First-principles data

When L12 MnNi3 in Pm-3m is calculated with r²SCAN, the shear modulus G is 100 GPa and the Young modulus is 256 GPa.
We ran GGA-PBEsol on SrSn2Sb2As4 in P-3m1 and found that its shear modulus G is 35 GPa and its Young modulus is 86 GPa.
We ran r²SCAN on Ti3Mo2C3N2 in R-3m and found that its shear modulus G is 221 GPa and its Young modulus is 538 GPa.
We ran r²SCAN+U on Li3Co2CrO6 in P-3m1 and found that its shear modulus G is 99 GPa and its Young modulus is 245 GPa.
We ran r²SCAN on La2MoO5 in P4/m and found that its shear modulus G is 54 GPa and its Young modulus is 144 GPa.
When Li11Ni13O32 in R32 is calculated with r²SCAN, the shear modulus G is 63 GPa and the Young modulus is 163 GPa.
We ran r²SCAN on elemental ruthenium (Ru) and found that its shear modulus G is 209 GPa and its Young modulus is 520 GPa. Experimentally, Ru (P63/mmc) has a shear modulus of 176 GPa and a Young's modulus of 414 GPa (hcp, 293 K, static).
When TaAu2 in P6/mmm is calculated with r²SCAN, the shear modulus G is 65 GPa and the Young modulus is 177 GPa.
We ran r²SCAN on Hf2Fe9Ge4Si2 in R-3m and found that its shear modulus G is 75 GPa and its Young modulus is 193 GPa.
We ran r²SCAN on Ti4Mn5NiSi2 in Amm2 and found that its shear modulus G is 109 GPa and its Young modulus is 248 GPa.
When W26S53 in Pm is calculated with r²SCAN+D4, the shear modulus G is 36 GPa and the Young modulus is 87 GPa.
We ran r²SCAN+U on Lu3GaO6 in Ia-3 and found that its shear modulus G is 68.2 GPa and its Young modulus is 180 GPa.
We ran r²SCAN on iron monosilicide (FeSi) in P2_1/c and found that its shear modulus G is 141 GPa and its Young modulus is 342 GPa. When FeSi (P213) is measured, the shear modulus is 116.5 GPa (ultrasonic interferometry with synchrotron X-rays) and the Young's modulus is 310 GPa.
When Sc2Co3Ru in R-3m (nonmagnetic calculation) is calculated with r²SCAN, the shear modulus G is 64.1 GPa and the Young modulus is 172 GPa.
When trigonal tellurium is calculated with r²SCAN+rVV10, the shear modulus G is 16 GPa and the Young modulus is 39 GPa. Measurements on Te (P3121) find a shear modulus of 16.7 GPa (polycrystal, 298 K) and a Young's modulus of 41.3 GPa.
We ran r²SCAN on CaIrSb in Pnma and found that its shear modulus G is 43 GPa and its Young modulus is 112 GPa.